| Compound | Space group | measured | Functional | Result |
|---|---|---|---|---|
| 3R β-CuSCN | - | band gap = 3.6 eV (beta, hexagonal (rhombohedral), powder, UV-visible absorption); CuSCN (rhombohedral beta-CuSCN, R3m): smallest direct gap = 3.84 eV (film, UV-vis absorption) | HSE06 | calculated smallest direct band-gap energy Eg,dir 3.77 eV; calculated band gap including spin-orbit coupling 3.36 eV |
| silver chromium oxide AgCrO4 | P21/c | - | r2SCAN+rVV10 | ⟨q_Bader⟩(Ag) 1.18 e; ⟨q_Bader⟩(Cr) 2.18 e; ⟨q_Bader⟩(O) -0.84 e |
| KMnBr4 | P-1 | - | HSE06 | calculated smallest direct band-gap energy Eg,dir 1.43 eV |
| ordered In0.5Al0.5P | I-42d | In0.5Al0.5P (alloy, F-43m): smallest direct gap = 2.61 eV (film, 6e+17 carriers per cm³, p-type cladding layer in laser structure, photoreflectance); In0.5Al0.5P (zincblende random alloy, F-43m): smallest direct gap = 2.6 eV (film, low-temperature optical absorption) | GW (G₀W₀@r2SCAN) | calculated smallest direct band-gap energy Eg,dir 2.57 eV; quasi-particle pole strength at the valence band top 0.77; CBM quasiparticle weight Z 0.80; calculated band gap including spin-orbit coupling 2.55 eV; calculated Eg^dir (with SOC) 2.55 eV |